DFT results

1. BaO$_{9}$Ti$_{4}$ (Pmmn): HSE06 hybrid DFT calculated least direct gap 4.74 eV, density 4.53 g/cm³, energy above competing phases 8 meV/atom [expt.: density 4.55 g/cm³ (orthorhombic)]
2. NiWO4 (P2/c), ion: Li, by: interstitial, directions: 1: a search for hops corrected in HSE06 (with a learned potential, which alone relaxed some or all structures) (remark: here with no correction for the supercell's size) migration barrier for interstitial Li along the easiest path, by HSE06 0.896 eV
3. ErMn2Ge2 (No. 139): r²SCAN+rVV10 (remark: 4f moments left out) net moment 0.0 μB per atom
4. Al$_{5}$C$_{3}$N (P6$_{3}$/mmc), Ru interstitial defect (Ru$_{i}$): the study of a defect (r²SCAN, against HSE06's band edges, with one trapped carrier's self-interaction removed) defect's formation energy in mid-gap, under the growth that favours it 4.57 eV, mid-gap cost of interstitial Ru from its element 3.04 eV
5. BaOSeZn (P6$_{3}$mc), (10-10) face: r2SCAN meta-GGA adsorption energy of whole H2 in r2SCAN -0.08 eV
6. trigonal In$_{2}$S$_{3}$: r²SCAN+rVV10 density 4.78 g/cm³, energy above competing phases 34 meV/atom, cohesive energy 3.64 eV/atom [expt.: density 4.75 g/cm³ (γ, layered, stabilised with As); In2S3 (I41/amd): cohesive energy 3.45 eV per atom (heats of formation)]
7. CrMn$_{3}$S$_{6}$ (R-3): r2SCAN meta-GGA net moment 1.5 μB per atom
8. kesterite Cu$_{2}$Se$_{4}$SnZn (I-4): r²SCAN+rVV10 volume 23 Å³ per atom [expt.: Cu2Se4SnZn (I-42m): volume 22.93 Å³/atom (diffraction)]